| crystal | symmetry | case | theory | remark | top zone-centre optical mode [cm⁻¹] | experiment |
|---|---|---|---|---|---|---|
| O12 Re1 W3 | Im-3m, cubic | - | PBEsol+U | without LO-TO splitting | 1005 | - |
| Ag1 Na1 Sc2 Te4 | Ima2, orthorhombic | - | PET-MAD-S 1.6 (machine-learned potential) | without LO-TO splitting | 253 | - |
| As1 Fe1 Ta1 | P-62m, hexagonal | - | PET-OMat-S (machine-learned potential) | without LO-TO splitting | 292 | - |
| Sc3 Tl1 | Pm-3m, cubic | - | optPBE-vdW | without LO-TO splitting | 217 | - |
| Nb5 Si8 Zr3 | Pm, monoclinic | - | PET-MAD-S 1.6 (machine-learned potential) | without LO-TO splitting | 458 | - |
| C9 Se1 Te2 Zn9 | P-62m, hexagonal | - | SevenNet-l3i5 (machine-learned potential) | without LO-TO splitting | 1648 | - |
| C4I4S3 | P-1 | - | rVV10 | without LO-TO splitting | 1346 | - |
| Cu2 Ni1 Ti1 | P4/nmm, tetragonal | - | HSE06 | without LO-TO splitting | 287 | - |
| double perovskite Ba2CdWO6 | - | - | MACE-MPA-0 (machine-learned potential) | without LO-TO splitting | 805 | highest zone-centre phonon 845 cm⁻¹ (powder, Raman) |
| Pb1 Te2 Zn1 | R3m, rhombohedral | under biaxial strain of +1% in the (0001) plane | r2SCAN+D3(BJ) | without LO-TO splitting | 206 | - |
| Mn3 Ni1 | Pm-3n, cubic | - | PET-OMat-S (machine-learned potential) | without LO-TO splitting | 295 | - |
| Au1 Ga1 Se2 | Ibam, orthorhombic | - | PET-OMat-S+D3(BJ) (machine-learned potential) | without LO-TO splitting | 264 | - |
| As1 Ga2 In1 P2 | Pmm2, orthorhombic | - | PET-MAD-S 1.6 (machine-learned potential) | without LO-TO splitting | 364 | - |
| O6 P2 Pd1 Sr1 | R3, rhombohedral | - | PBEsol | without LO-TO splitting | 1189 | - |
| C<sub>13</sub>H<sub>12</sub>N<sub>2</sub>O<sub>2</sub> | P-1, triclinic | 2 GPa | r2SCAN+D3(BJ) | without LO-TO splitting | 3234 | - |
| GaAl4As4Sb | Imm2 | - | MACE-MPA-0 (machine-learned potential) | without LO-TO splitting | 343 | - |
| Ge2 Lu2 O7 | P4<sub>3</sub>2<sub>1</sub>2, tetragonal | - | r2SCAN+D3(BJ)-ATM | without LO-TO splitting | 906 | - |
| Ag3 Cu3 Sn2 | Pmmm, orthorhombic | - | r2SCAN | without LO-TO splitting | 168 | - |
| Ca3 In4 O9 | R32, rhombohedral | - | SevenNet-l3i5 (machine-learned potential) | without LO-TO splitting | 605 | - |
| Al1 Ir6 Zn5 | Immm, orthorhombic | - | PBEsol | without LO-TO splitting | 327 | - |
| Ge7C | Pm | - | SevenNet-0 (machine-learned potential) | doubtful: it relaxed to a cell whose proportions differ from the given one's by over 8%; without LO-TO splitting | 544 | - |
| Co6 Ni1 Ti5 | Immm, orthorhombic | - | EAM (force field) | doubtful: it relaxed to a cell whose proportions differ from the given one's by over 8%; without LO-TO splitting | 314 | - |
| Co1 Ga4 Ir1 Sc2 | Amm2, orthorhombic | - | SevenNet-0 (machine-learned potential) | without LO-TO splitting | 228 | - |
| Al1 C2 O1 Ti4 | P-6m2, hexagonal | - | PBEsol | without LO-TO splitting | 690 | - |